First-principles data

crystal & symmetry & case & measured & theory & remark & result \\
\hline
C54 titanium disilicide & Fddd & - & - & PBEsol+DMFT & - & largest lasting moment of a d shell in the paramagnet 0.075 μB; largest instantaneous moment of a d shell 1.637 μB; mass enhancement of the quasiparticles 1.095 \\
trigonal CuSrTeO$_6$ & P312 & - & - & PBEsol+DMFT & - & largest lasting moment of a d shell in the paramagnet 0.282 μB; largest instantaneous moment of a d shell 0.987 μB; mass enhancement of the quasiparticles 1.293 \\
rhombohedral GaCo$_3$Mg$_2$ & R$\bar{3}$m & - & - & AM05 & - & net moment 0.62 μB/atom \\
tetragonal Ga$_2$AuPd & P4/mmm & - & - & HSE06 & doubtful & mean Fermi velocity 11.68 10⁵ m/s \\
hexagonal Sc$_2$NaRbS$_4$ & P$\bar{6}$m2 & - & - & TM & - & hole mass (harmonic mean over directions) 0.595 m_e \\
TaPd & P4/nmm & +2% uniaxial strain along [100] & - & MS-PBEl & - & density of states within about 0.2 eV of the Fermi level 0.529 states/eV per atom; mean Fermi velocity 4.605 10⁵ m/s; energy relative to the unstrained cell 2.305 meV/atom; uniaxial stress, positive in tension 2.161 GPa \\
cubic AlFeRuTa & F$\bar{4}$3m & - & - & N12 & - & volume 13.5 Å³/atom \\
tetragonal MnRbS$_2$ & I$\bar{4}$m2 & using the RbMnSe$_2$ cell parameters & - & HSE06 & - & theoretical band gap 0.00 eV \\
monoclinic dibarium trisilicate (Ba$_2$Si$_3$O$_8$) & C2/m & - & Ba2Si3O8 (P21/c): formation enthalpy -1000.2 kcal/mol, or -3.3364 eV/atom (298 K) & HSE06 & - & energy of formation -2.85 eV/atom \\
CaFeNiSi2 & I-4m2 & -2% biaxial strain in the (001) plane & - & WC & - & density of states within about 0.2 eV of the Fermi level 0.446 states/eV per atom; energy relative to the unstrained cell 9.613 meV/atom; mean in-plane stress, positive in tension -5.204 GPa \\
orthorhombic Al$_4$Pt$_2$Mo$_2$Nb & C222 & pressure: 4 GPa & - & SG4 & - & volume 15.0 Å³/atom \\
rhombohedral Hf$_3$S$_2$SeTe$_3$ & R3 & - & - & r2SCAN & doubtful: the gap is so narrow that the bands may be crossed or inverted & theoretical band gap 0.05 eV \\
monoclinic Zn$_2$Al$_2$Au$_2$Sc$_3$ & Cm & - & - & r2SCAN & - & density of states within about 0.2 eV of the Fermi level 0.481 states/eV per atom; shear modulus (Hill average) 54.75 GPa; Young's modulus (Hill average) 138.5 GPa; Poisson's ratio (Hill average) 0.265; longitudinal speed of sound in a polycrystal 4.831 km/s; transverse speed of sound in a polycrystal 2.733 km/s \\
monoclinic BaSbO$_3$ & C2/m & using the BaBiO$_3$ cell parameters & unstrained BaSbO3 (breathing-distorted cubic perovskite, Fm-3m): smallest direct gap 2.54 eV (powder, 300 K, diffuse reflectance spectroscopy) & HSE06 & - & theoretical band gap 1.53 eV \\
tetragonal AgMg$_2$CaSi & I4mm & - & - & r2SCAN & - & density of states within about 0.2 eV of the Fermi level 0.391 states/eV per atom \\
cubic Ag$_3$Ti & Fm$\bar{3}$m & - & - & PBEsol & - & volume 16.4 Å³/atom \\